Computed values

Formula	Space group	Case	expt.	Theory	Remark	Result
Ir$_7$As$_5$Te$_2$Se$_9$	P1	(001)-oriented surface	-	r²SCAN+rVV10	may be polar	surface energy σ 1.38 J/m2
Tb$_4$Ga$_{13}$	P4/mmm	-	-	r2SCAN	-	K$_0$ 71 GPa
BaCa4Si2N6	C2/c	-	-	an estimate of Ce³⁺'s light (PBEsol ΔSCF and a learned potential's force constants)	-	estimated Ce³⁺ Stokes shift 0.60 eV; predicted full width at half maximum of each of the two Ce³⁺ emission sub-bands at room temperature 320 meV
In$_{15}$IrV$_{15}$AsO$_{64}$	P1	-	-	r2SCAN	-	mass density 5.92 g cm⁻³
HfGa	Cmcm	(111)-oriented surface	-	PBEsol	-	surface energy σ 1.83 J/m2
HfGe7Si4Se24	P1	-	-	r²SCAN+rVV10	-	elastic shear modulus 13 GPa; Young modulus 34 GPa
Ti$_5$C$_4$O$_2$	P$\bar{3}$m1	(0001)-oriented surface	-	BEEF-vdW, on RPBE's structures	-	E$_{ads}$(H) from BEEF-vdW -0.20 eV
Ni$_2$CuAl	Fm$\bar{3}$m	-	-	r2SCAN	-	mass density 7.67 g cm⁻³; decomposition energy ΔE$_d$ (compound minus competing phases) 24 meV atom⁻¹; E$_{coh}$ 4.56 eV/atom; DOS at the Fermi level 0.52 per eV per atom
molybdenum(IV) telluride (MoTe$_2$)	P$\bar{6}$2c	-	-	vdW-DF-cx	-	net magnetic moment μ 0.00 μB/atom
YDS (Y$_2$Si$_2$O$_7$)	Fd$\bar{3}$m	-	Y2Si2O7 (C2/m): volume = 12.91 Å³/atom (100 K, diffraction)	r2SCAN	-	volume 10.1 A^3/atom
BaSrZr$_2$Nb$_2$Ge$_2$O$_2$	P4/nmm	-	-	r2SCAN	-	volume 19.1 A^3/atom
YAgPd$_6$O$_8$	Pm$\bar{3}$	-	-	HSE06	-	theoretical E$_{gap}$ 0.51 eV